Simulation summary

DFT (PBE) gives NiFeO2 [P3m1, #156] (-3.6% biaxial strain in the (0001) plane) an ε⊥ (normal to the (0001) plane) of 5.032 %.
DFT (PBEsol) predicts that defect chalcopyrite cadmium aluminum selenide (+2.4% biaxial strain in the (001) plane) has a computed bandgap energy of 1.92 eV. In the lab, unstrained CdAl2Se4 (I-4) shows a band gap of 3.08 eV (13 K, optical energy gap).
r²SCAN+D3(BJ) gives P2O3 (phosphorus(III) oxide) [Fd-3m, #227] a crystal density of 2.219 g/cm3, a mean NN distance of 1.651 Å, a lattice parameter a of 10.96 Å and a ⟨d⟩ from the P site to its 3 NNs of 1.651 Å. In experiments on P2O3 (P21/m), the density is 2.135 g/cm³ (294 K, dilatometry).
PBE+U predicts that FeLiOF2 [C2/c, #15] has an atomic volume of 11.3 A^3/atom.
r2SCAN meta-GGA gives AgPO3 (silver(I) metaphosphate) [Fd-3m, #227] an atomic volume of 9.7 A^3/atom. Measurements on AgPO3 (P21/c) find a volume of 13.24 Å³/atom (293 K, diffraction).
DFT (PBE) predicts that In4AlP5 [R3m] (-3% biaxial strain in the (0001) plane, other dimensions held) has a mean NN distance of 2.465 Å, a minimum distance from In to its nearest neighbors of 2.504 Å and a distance from In to its farthest first-shell neighbor of 2.553 Å.
DFT-LDA predicts that Ta2O5 (ditantalum pentoxide) [I4/mmm, #139] has an E − E(Cmmm) of 190.5 meV per atom.
DFT (PBEsol) gives ordered W0.8Mo0.2N [P-6m2, #187] (+1.6% biaxial strain in the (0001) plane) an ε⊥ (normal to the (0001) plane) of -1.221 %.
SevenNet-0 (machine-learned potential) predicts that ordered In0.125Ga0.5Al0.375N [Cm, #8] has a B0 of 181 GPa.
DFT-LDA gives Ga2InSbN4 [P-42m, #111] a formation energy of -0.10 eV/atom.
DFT (PBEsol) predicts that SiO2 (silicon(IV) oxide) [Ama2, #40] (remark: without LO-TO splitting) has a maximum zone-center phonon frequency (no LO-TO splitting) of 1193 cm⁻¹. Experiment gives SiO2 (rutile (stishovite), P42/mnm) a highest zone-centre phonon of 967 cm⁻¹ (Raman scattering).
DFT-LDA predicts that GaAl2N3 [C222] (+2% biaxial strain in the (100) plane) has a computed direct band gap of 3.071 eV. Experiment gives GaAl2N3 (alloy, P63mc) a band gap of 4.87 eV (film, optical transmittance and reflectance).
LAK gives ordered Sn0.5Ge0.5O2 [Cmmm, #65] a computed direct band gap of 1.905 eV.
PET-MAD-S 1.6 (machine-learned potential) gives ordered Na0.5Li0.5BH4 [Amm2, #38] a lowest zone-center optical phonon frequency (negative if imaginary) of -138.2 cm⁻¹.
DFT (PBEsol) gives ZrSe2 (zirconium(IV) selenide) [P2_1/c, #14] a formation energy of -1.28 eV/atom.
r2SCAN meta-GGA predicts that enargite-type copper selenophosphate (+1% biaxial strain in the (100) plane, other dimensions held) has a mean NN distance of 2.328 Å, a minimum distance from Se to its nearest neighbors of 2.269 Å and a distance from Se to its farthest first-shell neighbor of 2.448 Å.